First-principles data

NaK5C6O18 [P1] by DFT-PBEsol → volume per atom 15.2 Å³/atom
lanthanum ditelluride (LaTe2) [P4/nmm] by DFT-r2SCAN → theoretical density 6.74 g/cm³, energy above the convex hull of competing phases 5 meV atom⁻¹, cohesive energy 4.44 eV atom⁻¹, density of states at the Fermi energy 0.19 per eV per atom [experiment: density = 6.82 g/cm³ (Fe2As structure)]
silver copper sulfide (AgCuS) [Cmcm] by DFT-HSE06 → calculated minimum direct energy gap 1.03 eV [experiment: AgCuS (room-temperature orthorhombic (beta), Cmc21): band gap = 0.9 eV (optical diffuse reflectance)]
alpha-Bi2O3 [P21/c] by DFT-r2SCAN → theoretical density 9.27 g/cm³, energy above the convex hull of competing phases -51 meV atom⁻¹, cohesive energy 3.90 eV atom⁻¹ [experiment: density = 9.39 g/cm³ (α), cohesive energy = 3.573 eV per atom (monoclinic, 0 K)]